DFT results

DFT-r2SCAN run on K2CrO4 (Cmcm) finished: volume = 17.7 Å³/atom; vs measured: K2CrO4 (Pnma): volume = 16.84 Å³/atom (diffraction)
vdW-DF-cx run on BN2Sc (No. 166) finished: theoretical band gap = 0.00 eV
DFT-r2SCAN run on CdGe2Li2Sn (No. 160) finished: theoretical band gap = 0.00 eV
DFT-PBEsol run on HfS8Sn3 (No. 166) finished: hole mass (harmonic mean over directions) = 0.864 m_e
SevenNet-l3i5 (machine-learned potential) run on CdMg3O6Zn2 (No. 156), +2% biaxial strain in (0001), no Poisson relaxation finished: energy relative to the unstrained cell = 8.048 meV/atom, mean in-plane stress, positive in tension = 4.742 GPa
LAK run on lead(II) oxide, freestanding sheet, uniaxial Δa/a0 = +2%, with a the shortest lattice vector (remark: doubtful: the cell isn't fully relaxed) finished: theoretical band gap = 2.92 eV
DFT-PBE run on Hg6O7Si2 (No. 12), under uniaxial strain of -0.5% in the [010] direction finished: hole mass (harmonic mean over directions) = 0.677 m_e
MACE-MPA-0 (machine-learned potential) run on N2NbTa (No. 164) finished: shear modulus (Hill average) = 177.0 GPa, Young's modulus (Hill average) = 453.0 GPa, elastic constant C11 = 635.4 GPa, elastic constant C12 = 241.0 GPa, elastic constant C13 = 207.8 GPa, elastic constant C33 = 518.4 GPa
SCAN run on Mg3ZnO4 (Cmmm) finished: theoretical band gap = 4.10 eV
PBEsol+U run on O6Pb2SnTi (No. 123) (remark: doubtful) finished: hole mass (harmonic mean over directions) = 1.465 m_e
mBJ run on SrAl2HfO6 (R32) (remark: doubtful) finished: hole mass (harmonic mean over directions) = 1.811 m_e
DFT-PBEsol run on In2GaAl3P6 (Cm) finished: volume = 21.9 Å³/atom